{"compound": "W2IrPt", "space_group": "P4/mmm", "method": "LDA", "bulk modulus B [GPa]": 365}
{"compound": "MgZn4S5", "space_group": "I-4", "method": "mTASK", "harmonic mean of the directional hole effective masses [m0]": 0.524}
{"compound": "MgPb5SSe5", "space_group": "P2/m", "system": "+3% biaxial strain in the (001) plane", "method": "HSE", "mean atomic volume [Å³/atom]": 28.3}
{"compound": "AgAl5", "space_group": "P4/mmm", "method": "HSE", "calculated band gap Eg [eV]": 0.00}
{"compound": "Sr2SSe", "space_group": "R3m", "method": "HSE", "mean atomic volume [Å³/atom]": 29.4}
{"compound": "NaLiBeS2", "space_group": "Ima2", "method": "PET-OMAD-S (machine-learned potential)", "maximum phonon frequency at Γ (simulation cell) [cm^-1]": 602.9}
{"compound": "CaPtAl", "space_group": "P4/nmm", "method": "r²SCAN", "mean atomic volume [Å³/atom]": 21.0, "lab value": "CaPtAl (Pnma): volume 19.82 Å³/atom (293 K, diffraction)"}
{"compound": "NbSiBi", "space_group": "P4/nmm", "method": "MS1", "heat of formation [eV atom⁻¹]": -0.17}
{"compound": "SnHgSe2", "space_group": "Pmmn", "method": "rVV10", "heat of formation [eV atom⁻¹]": -0.16}
{"compound": "Ag2PbO2", "space_group": "C2/c", "system": "+2.4% biaxial strain in the (010) plane", "method": "r²SCAN", "E_strain [meV per atom]": 5.476, "mean in-plane normal stress in the tension-positive convention [GPa]": 2.053}
{"compound": "SrSiN2", "space_group": "I-42d", "system": "on the lattice of SrGeN2", "method": "r²SCAN", "mean NN distance [angstrom]": 2.035, "average distance from the Si site to its 4 nearest neighbors [angstrom]": 1.794}
{"compound": "Cu2In2SeSTe2", "space_group": "C2", "method": "HSE", "mean atomic volume [Å³/atom]": 26.7}
{"compound": "HfZrCo2Zn", "space_group": "Imm2", "system": "+2.25% uniaxial strain along [010], other dimensions held", "method": "HSE", "calculated band gap Eg [eV]": 0.00}
{"compound": "Ga3Al2P2As3", "space_group": "R3m", "method": "GGA-PBEsol", "heat of formation [eV atom⁻¹]": -0.41}
{"compound": "CuAlCl4", "space_group": "I-4", "method": "LDA+U", "remark": "without LO-TO splitting", "top zone-centre optical mode [cm^-1]": 477}
{"compound": "Rh2In2Sn", "space_group": "P-3m1", "system": "+3% biaxial strain in the (0001) plane, other dimensions held", "method": "r²SCAN", "average DOS within approximately ±0.2 eV of the Fermi level [states/eV per atom]": 0.466, "E_strain [meV per atom]": 30.66, "mean in-plane normal stress in the tension-positive convention [GPa]": 7.836}
{"compound": "Ca4Sn2TeSe5", "space_group": "C2/m", "method": "r²SCANh", "calculated direct gap Eg,dir [eV]": 1.906}
{"compound": "CsRb2TaPo4", "space_group": "I-42m", "method": "r²SCAN", "cell parameter a [angstrom]": 9.025, "unit-cell parameter c [angstrom]": 9.413, "ρ [g/cm3]": 5.721, "mean NN distance [angstrom]": 3.098}
{"compound": "In2Te5", "space_group": "I4/m", "method": "r²SCAN", "bulk modulus B [GPa]": 17}
{"compound": "IrAg5", "space_group": "Cmmm", "method": "PET-OMat-S (machine-learned potential)", "polycrystalline shear modulus in the Voigt-Reuss-Hill approximation [GPa]": 30.63, "Young's modulus E in the Hill approximation [GPa]": 84.26, "Poisson's ratio from the Hill-averaged bulk and shear moduli": 0.375, "longitudinal acoustic velocity (polycrystalline average) [km s⁻¹]": 3.601, "vt (polycrystal) [km s⁻¹]": 1.608, "θD^el [K]": 209.7}
{"compound": "Mg3NF3", "space_group": "Pm-3m", "method": "HSE12", "calculated direct gap Eg,dir [eV]": 5.878}
{"compound": "zinc blende CdTe", "space_group": "F-43m", "system": "+2.25% shear strain between [001] and [110]", "method": "r²SCAN", "minimum optical phonon frequency ω_min at the Γ point (imaginary modes negative) [cm^-1]": 135.4}
{"compound": "Li2SnSTe2", "space_group": "P3m1", "method": "HSE", "average DOS within approximately ±0.2 eV of the Fermi level [states/eV per atom]": 0.319}
{"compound": "MgZnSn", "space_group": "P63/mmc", "method": "r²SCAN", "isotropically averaged Drude plasma energy [eV]": 8.236, "intraband plasma frequency ωp (E ∥ ab) [eV]": 8.228, "intraband plasma frequency ωp (E ∥ c) [eV]": 8.253, "ρ0λ averaged over transport directions [10⁻¹⁶ Ω m²]": 9.352, "in-plane ρλ product [10⁻¹⁶ Ω m²]": 9.330, "ρ0 × λ (∥ c) [10⁻¹⁶ Ω m²]": 9.398}
{"compound": "Nb5Ga", "space_group": "P2/m", "system": "+1.5% uniaxial strain along [100]", "method": "GGA-PBEsol", "remark": "doubtful: it relaxed to a cell whose proportions differ from the given one's by over 8%", "minimum optical phonon frequency ω_min at the Γ point (imaginary modes negative) [cm^-1]": 91.02}
{"compound": "K2Ga2GeO6", "space_group": "C2/m", "system": "at 9 GPa", "method": "PET-OMat-S (machine-learned potential)", "mean atomic volume [Å³/atom]": 12.2}
{"compound": "GaAl4PAs4", "space_group": "Imm2", "method": "DD-RSH-CAM", "calculated direct gap Eg,dir [eV]": 2.436}
{"compound": "LaAg2Al2", "space_group": "I4/mmm", "system": "on the lattice of LaAg2Sn2", "method": "r²SCAN+SOC", "calculated band gap Eg [eV]": 0.00}
{"compound": "ZrNbVW", "space_group": "F-43m", "system": "on the lattice of TiNbVW", "method": "r²SCAN+D3(BJ)", "calculated band gap Eg [eV]": 0.00}
{"compound": "Cs2TeS2", "space_group": "Cmc21", "method": "PET-OMat-S (machine-learned potential)", "mean atomic volume [Å³/atom]": 39.0}
{"compound": "Ag4Ta2AsPO12", "space_group": "P1", "method": "GGA-PBEsol", "bulk modulus B [GPa]": 67}
{"compound": "Zn2Si2PAs3", "space_group": "C2", "system": "+1% biaxial strain in the (001) plane", "method": "evGW0@r²SCAN", "calculated direct gap Eg,dir [eV]": 1.797}